[DFT-LDA] Pt4Au3 (space group No. 160), uniaxial [0001] strain of +1%: volume = 15.6 Å³/atom
[rVV10] TiSnS4 (space group No. 187): volume = 21.3 Å³/atom
[PBE+D3(BJ)] W4Se5S3 (space group Cm), -3.6% biaxial strain in the (100) plane: volume = 17.9 Å³/atom
[PET-OMat-S+D3(BJ) (machine-learned potential)] Al2Ge4O11 (space group No. 2): volume = 14.0 Å³/atom
[MACE-MPA-0 (machine-learned potential)] ordered Zr0.5Ti0.5N (space group No. 10), uniaxial [001] strain of +1.2%: volume = 11.0 Å³/atom
[DFT-LDA] BePbSTe (space group No. 160): volume = 22.1 Å³/atom
[DFT (PBEsol)] ZrMoN2 (space group No. 164): volume = 10.8 Å³/atom
[SevenNet-l3i5 (machine-learned potential)] TaVCo6 (space group No. 187), pressure: 12 GPa: volume = 11.0 Å³/atom
[DFT (PBEsol)] SrAgPO4 (space group No. 63): volume = 13.9 Å³/atom
[r2SCAN meta-GGA] Zn5S2Se2Te (space group I-4m2): volume = 22.5 Å³/atom
[GFN1-xTB (tight binding)] wurtzite InN (space group P63mc), +0.8% biaxial strain in the (0001) plane: volume = 17.6 Å³/atom; vs measured: unstrained InN (P63mc): volume = 15.39 Å³/atom (diffraction)
[DFT (PBEsol)] Ag2H2OSe (space group No. 6): volume = 14.6 Å³/atom
[DFT (PBE)] LaCeCu2Sn2 (space group No. 164): volume = 24.4 Å³/atom
[DFT (PBEsol)] GaPNSb (space group No. 156): volume = 17.3 Å³/atom
[DFT (PBE)] ScAuGe (space group No. 186): volume = 19.0 Å³/atom; vs measured: volume = 18.34 Å³/atom (diffraction)
[PET-OMat-S (machine-learned potential)] Hf3ZrO8 (space group Amm2): volume = 11.3 Å³/atom